ordered Hg0.2Zn0.8Se0.6Te0.4 (R3m, No. 160), (11-20) facet, 8.3 Å thick layer
functional: DFT-LDA
VBM depth below vacuum: 5.55 eV

rock-salt ZnO (Fm-3m), (001) surface, 10.7 Å film
functional: PBE+D3(BJ)
VBM depth below vacuum: 5.06 eV
experiment: ZnO (P63mc): ionisation energy = 7.82 eV (photothreshold)

chalcopyrite-type ZnSiP2, (110) facet, 3.8 Å thick layer
functional: HSE06@PBE
VBM depth below vacuum: 6.34 eV

cubic Ag2O, (111) facet, 5.4 Å thick layer
functional: DFT (PBEsol)
VBM depth below vacuum: 5.40 eV

Se4 Sn1 Zr1 (Imma, No. 74), (110) facet, 8.2 Å thick layer
functional: DFT (PBE)
VBM depth below vacuum: 5.86 eV

CdI2-type PtO2, isolated sheet, 1 layer thick
functional: PBE+D3(BJ)
VBM depth below vacuum: 7.00 eV

O2 Sn1 (P3_221, No. 154), (0001) facet, 6.4 Å thick layer
functional: DFT (PBE)
VBM depth below vacuum: 8.02 eV
experiment: O2 Sn1 (rutile, P42/mnm): ionisation energy = 8.5 eV

Hf2ZrS2Se4 (Cm), sheet, 2 layers
functional: TPSS
VBM depth below vacuum: 5.83 eV

NaAsF6, (001) film, about 8 Å thick (on the ordered crystal's own axes), with Br for the outermost F
functional: LAK
VBM depth below vacuum: 7.84 eV

Cd1 O3 Zn2 (Imm2, No. 44), (010) facet, 10.2 Å thick layer
functional: DFT (PBE)
VBM depth below vacuum: 6.10 eV

YAlInN3 (P3m1), (11-20) surface, 4.8 Å film
functional: DFT (PBEsol)
VBM depth below vacuum: 3.82 eV

ordered Sn0.5Ge0.5 (F-43m, No. 216), (110) facet, 4.3 Å thick hydrogen-passivated film
functional: DFT (PBEsol)
VBM depth below vacuum: 4.87 eV

N2 Sc1 Y1 (P4/mmm, No. 123), (110) facet, 7.1 Å thick layer
functional: r2SCAN+rVV10
VBM depth below vacuum: 3.36 eV

O4 Pb1 Sn3, neutral Sn vacancy defect (site 2 of 2) in a sheet, 32-atom host supercell
functional: HSE06@PBE
remark: doubtful
VBM depth below vacuum: 5.87 eV

ordered Hf0.8Zr0.2Se2 (C2/m, No. 12), isolated sheet, 1 layer thick
functional: HSE06@PBE
VBM depth below vacuum: 5.99 eV

CdSiBi2 (I-42d), (110) surface, 9.2 Å film
functional: HSEsol
VBM depth below vacuum: 4.55 eV

B1 N1 (P-6m2, No. 187), isolated sheet, 1 layer thick
functional: HSE06 hybrid DFT
VBM depth below vacuum: 6.59 eV

Ba1 S2 (Cmcm, No. 63), (001) facet, 15.0 Å thick layer
functional: RPBE
VBM depth below vacuum: 3.71 eV

Bi1 Sb1 Se3 (R3m, No. 160), isolated sheet, 3 ML
functional: PBEsol+D3(BJ)
remark: doubtful
VBM depth below vacuum: 5.32 eV

ordered InP0.2As0.8 (I-4m2, No. 119), (100) facet, 8.7 Å thick layer
functional: DFT (PBE)
VBM depth below vacuum: 4.94 eV

Hg2As3I (C2/c), (001) surface, 4.2 Å film
functional: HSE06 hybrid DFT
VBM depth below vacuum: 5.51 eV

ordered In0.5Ga0.5Se (R3m, No. 160), isolated sheet, 2 ML
functional: DFT-LDA
remark: doubtful
VBM depth below vacuum: 5.60 eV

Sc2S2Se (I-4m2), (100) surface, 5.7 Å film
functional: DFT-LDA
VBM depth below vacuum: 5.56 eV

ordered Ge0.25Si0.75 (P3m1, No. 156), (11-20) facet, 9.6 Å thick hydrogen-passivated film
functional: DFT (PBEsol)
VBM depth below vacuum: 4.63 eV

YSc2InN4 (I-4m2), (100) surface, 9.3 Å film
functional: DFT (PBEsol)
VBM depth below vacuum: 3.76 eV

Al1 As3 Ga1 In1, slab model of the (010) surface, thickness ≈ 10 Å, indexed as {100} in the underlying tetragonal cell, Sb substituted for the outermost As
functional: HSE06@PBE
VBM depth below vacuum: 4.69 eV

H1 Si1 (P-3m1, No. 164), isolated sheet, 3 ML
functional: r2SCAN+D3(BJ)
VBM depth below vacuum: 5.29 eV

ordered CdS0.8Se0.2 (R3m, No. 160), (11-20) facet, 8.5 Å thick layer
functional: r2SCAN meta-GGA
VBM depth below vacuum: 6.20 eV

WMoTe4, sheet
functional: DFT (PBE)
VBM depth below vacuum: 4.74 eV

ordered GeS0.5Te0.5 (Cm, No. 8), (010) facet, 6.1 Å thick layer
functional: DFT (PBE)
VBM depth below vacuum: 5.03 eV

cristobalite-type GeO2 (P4_12_12, No. 92), (001) facet, 7.2 Å thick layer
functional: DFT (PBEsol)
VBM depth below vacuum: 8.03 eV

ordered Sn0.5Ge0.5Te (Cm, No. 8), (010) facet, 10.7 Å thick layer
functional: r2SCAN meta-GGA
VBM depth below vacuum: 4.86 eV